Simulation summary

tetragonal GaAlN₂ [P4/nmm, No. 129] (at 4 GPa) was studied in r²SCAN (remark: without LO-TO splitting), where its highest optical phonon frequency at Γ equals 765 cm^-1.
MgBe2P2 [P-3m1] was studied in r²SCAN, where its c33 equals 192.2 GPa, its c44 equals 45.36 GPa, its Voigt-Reuss-Hill Poisson ratio ν_VRH equals 0.222, its longitudinal acoustic velocity (polycrystalline average) equals 8.620 km/s, its transverse acoustic velocity vT in polycrystalline form equals 5.154 km/s and its θD from the mean sound velocity equals 700.4 K.
Within r²SCAN, tetragonal Ni₂CuIn [P4/mmm, No. 123] is found to have an average DOS within approximately ±0.2 eV of the Fermi level of 0.338 states/eV per atom.
Si2CN4 [Aea2] (+0.75% shear strain between [001] and [100]) was studied in r²SCAN+D3(BJ)-ATM, where its strain energy per atom equals 0.205 meV atom⁻¹ and its σ_shear equals 0.669 GPa.
tetragonal RuRh [P4/nmm, No. 129] was studied in HSEsol, where its theoretical electronic band gap equals 0.00 eV.
Within PBEsol, CsLiCdS2 [P3m1] is found to have a θD from the mean sound velocity of 244.1 K.
tetragonal Al₃P₂Sb [I4̄m2, No. 119] (+2% uniaxial strain along [001]) was studied in PBEsol (remark: without LO-TO splitting), where its highest optical phonon frequency at Γ equals 412 cm^-1.
Pb3Zr2SnO9 [P3m1] (on the lattice of Pb3Zr2TiO9) was studied in M06-SX, where its theoretical electronic band gap equals 4.44 eV.
Within LDA, GaBiS4 [Cmmm] is found to have a theoretical electronic band gap of 0.00 eV.
Within r²SCAN+D3(BJ), monoclinic BiSb₃Se₆ [Cm, No. 8] is found to have a hole effective mass mh* harmonically averaged over directions of 0.456 m₀, a Hill shear modulus of 15.40 GPa, a VRH-averaged elastic modulus E of 39.34 GPa and a Voigt-Reuss-Hill Poisson ratio ν_VRH of 0.277.
monoclinic BiSbSTeSe [Cm, No. 8] was studied in r²SCAN+D3(BJ), where its theoretical electronic band gap equals 0.45 eV.
cubic HfZrMo₄ [F4̄3m, No. 216] was studied in mBEEF, where its cell volume per atom equals 17.7 Å3/atom.
Within HSE06, trigonal Rb₃ClBr₂ [P3̄m1, No. 164] is found to have a density of 3.086 g/cm3, a mean nearest-neighbor separation of 3.418 angstrom, a lattice parameter a of 4.854 angstrom, a c-axis lattice parameter of 11.91 angstrom and an average nearest-neighbor distance at the 6-coordinate Rb site of 3.435 angstrom.
Within r²SCAN, YBS3 [C2/m] (remark: doubtful: two programs disagree under PBEsol) is found to have an effective mass of electrons of 1.07 m₀.
rhombohedral Ga₂Al₃N₅ [R3m, No. 160] was studied in revPBE0, where its theoretical electronic band gap equals 4.96 eV. Experimentally, Al0.6Ga0.4N (alloy, wurtzite, P63mc) has a band gap of 4.72 eV (film, 295 K, optical transmission).
Within CAM-B3LYP, rhombohedral RbInO₂ [R3̄m, No. 166] is found to have a theoretical smallest valence-to-conduction band gap at the same k-point of 6.792 eV.
Within MS2, trigonal Zr₂HfC₂N [P3̄m1, No. 164] is found to have a cell volume per atom of 12.4 Å3/atom.
spinel Ge₃N₄ (-1% uniaxial strain along [001]) was studied in HSE06, where its cell volume per atom equals 9.8 Å3/atom.
orthorhombic WCu₅ [Cmmm, No. 65] was studied in r²SCAN, where its formation enthalpy equals 0.34 eV per atom.
Within PET-OMAD-S (machine-learned potential), tetragonal Al₃AsSb₂ [P4̄m2, No. 115] is found to have a c44 of 39.45 GPa, a Voigt-Reuss-Hill Poisson ratio ν_VRH of 0.269, a Vickers hardness (empirical model) of 4.551 GPa, a longitudinal acoustic velocity (polycrystalline average) of 4.819 km/s, a transverse acoustic velocity vT in polycrystalline form of 2.711 km/s and a θD from the mean sound velocity of 299.5 K.
Within DD-RSH-CAM, monoclinic BiInS₃ [P2₁/m, No. 11] is found to have a theoretical electronic band gap of 2.11 eV. When BiInS3 (Pnma) is measured, the band gap is 1.3 eV (film, 500 nm, optical absorption).
rhombohedral Cd₅SSe₂Te₂ [R3m, No. 160] was studied in PET-OMAD-S+D3(BJ) (machine-learned potential), where its bulk modulus B0 equals 52 GPa.
Within PET-OMat-S (machine-learned potential), monoclinic Au₅Ge [C2/m, No. 12] is found to have a bulk modulus B0 of 115 GPa.
Within HSE06, triclinic Co₄As₂P₂SeS₃ [P1, No. 1] is found to have a Γ-point frequency of the computational cell's topmost phonon branch of 468.1 cm^-1 and a ΔH_mix relative to Co₄P₄SeS₃ (R3) and Co₄As₄SeS₃ (R3) of 3.950 meV atom⁻¹.
Within LDA (VWN), trigonal TiMo₃N₄ [P3̄m1, No. 164] (remark: doubtful: the average over energy may be far from the value at the Fermi level itself, and can even change the other way) is found to have an average DOS within approximately ±0.2 eV of the Fermi level of 0.433 states/eV per atom.
cubic Pd₇Sb [Fm3̄m, No. 225] was studied in GFN1-xTB (tight binding), where its longitudinal acoustic velocity (polycrystalline average) equals 3.934 km/s, its transverse acoustic velocity vT in polycrystalline form equals 1.278 km/s and its θD from the mean sound velocity equals 175.7 K.
Li4CuNI2 [Immm] was studied in PBEsol, where its cell volume per atom equals 19.4 Å3/atom.
NbIr3 [Pm-3m] (+2% uniaxial strain along [110]) was studied in PBEsol (remark: without LO-TO splitting), where its highest optical phonon frequency at Γ equals 175 cm^-1.
Within LDA, AgNi4Zn5 [P4/mmm] is found to have an average DOS within approximately ±0.2 eV of the Fermi level of 0.371 states/eV per atom.
Within HSE12s, c-In₂O₃ (+1.2% biaxial strain in the (001) plane) is found to have a theoretical smallest valence-to-conduction band gap at the same k-point of 2.821 eV. In the lab, unstrained In2O3 (cubic bixbyite, Ia-3) shows a band gap of 2.9 eV.
trigonal ZrV₅N₆ [P3̄m1, No. 164] was studied in PET-OMAD-S (machine-learned potential), where its Hill shear modulus equals 122.1 GPa, its VRH-averaged elastic modulus E equals 321.5 GPa, its c11 equals 435.6 GPa, its c12 equals 188.9 GPa, its c13 equals 245.5 GPa and its c33 equals 396.1 GPa.
tetragonal Sc₃ZrAs₂ [P4̄m2, No. 115] (on the lattice of Sc3ZrSb2) was studied in MS0, where its average DOS within approximately ±0.2 eV of the Fermi level equals 0.758 states/eV per atom.